Computed values

ordered AgSn0.5Ge0.5Te2 (space group Fmm2)
functional: PET-OMat-S (machine-learned potential)
ΔHf: -0.11 eV per atom

ordered HfSe0.75S0.25 (space group C2)
functional: PET-OMat-S (machine-learned potential)
ΔHf: -1.18 eV per atom

Hf3S4Te2 (space group P3m1)
functional: MACE-MPA-0 (machine-learned potential)
remark: doubtful: it includes the strain energy of another functional's geometry
ΔHf: -1.32 eV per atom

Ag4CaP2 (space group Cmmm)
functional: PET-MAD-S 1.6 (machine-learned potential)
ΔHf: -0.36 eV per atom

AlCa2O6Rh (space group C2/m)
functional: PBEsol
remark: doubtful
ΔHf: -2.32 eV per atom

FI2La (space group P63/mmc)
functional: r²SCAN+D3(BJ)
ΔHf: -2.93 eV per atom

n = 2 Ruddlesden–Popper O7Sr3Ti2
functional: r²SCAN-L
remark: doubtful: it includes the strain energy of another functional's geometry
ΔHf: -3.31 eV per atom

C3CrNb3 (space group R3m)
functional: MACE-MPA-0 (machine-learned potential)
ΔHf: -0.46 eV per atom

C2F6SiTi6 (space group P-31m)
functional: rev-vdW-DF2
ΔHf: -2.05 eV per atom

Au5Mn2Sb (space group I4/mmm)
functional: SevenNet-0 (machine-learned potential)
ΔHf: -0.03 eV per atom

AgAu5Hf4Pd2 (space group I4mm), ordered, space group I4mm, 10% unlike pairs
functional: vdW-DF
remark: doubtful: it includes the strain energy of another functional's geometry
ΔHf: -0.54 eV per atom

As2Cr (space group C2/m)
functional: rSCAN
remark: doubtful: it includes the strain energy of another functional's geometry
ΔHf: -0.04 eV per atom

C4MoNb3V2 (space group P3m1)
functional: PET-OMat-S (machine-learned potential)
ΔHf: -0.23 eV per atom

GaMgZn (space group I4mm)
functional: PBEsol
ΔHf: -0.03 eV per atom

alpha-Si2U
functional: PBEsol+SOC
remark: doubtful: it includes the strain energy of another functional's geometry
ΔHf: -0.40 eV per atom
experiment: formation enthalpy -131 kJ/mol, or -0.451 eV/atom (direct-reaction calorimetry)

Al2Rh2Y (space group I4/mmm)
functional: mBEEF
ΔHf: -1.01 eV per atom

AlCl6Co (space group C2/m)
functional: r²SCAN+rVV10
ΔHf: -1.39 eV per atom

SnMo3S2Te6 (space group P3m1)
functional: HSE06
remark: doubtful: it includes the strain energy of another functional's geometry
ΔHf: -0.29 eV per atom

cubic S2Ti (space group Fd-3m)
functional: r²SCAN
ΔHf: -1.50 eV per atom
experiment: S2Ti (P-3m1): formation enthalpy -400.8 kJ/mol (298.15 K)

Na2TlPTe4 (space group I-42m)
functional: HSE06
ΔHf: -0.43 eV per atom

F2Fe2OSe2Sr2 (space group I4/mmm), spin-polarized, FM
functional: r²SCAN
ΔHf: -2.33 eV per atom

L21 CuNi2Sn
functional: revTPSS
remark: doubtful: it includes the strain energy of another functional's geometry
ΔHf: -0.20 eV per atom

Ba3CdIn3Sr3Zn2 (space group Imm2)
functional: r²SCAN+D3(BJ)
ΔHf: -0.37 eV per atom

BiSb3S3Te3 (space group Pm)
functional: rMS-RPBEl
remark: doubtful: it includes the strain energy of another functional's geometry
ΔHf: -0.11 eV per atom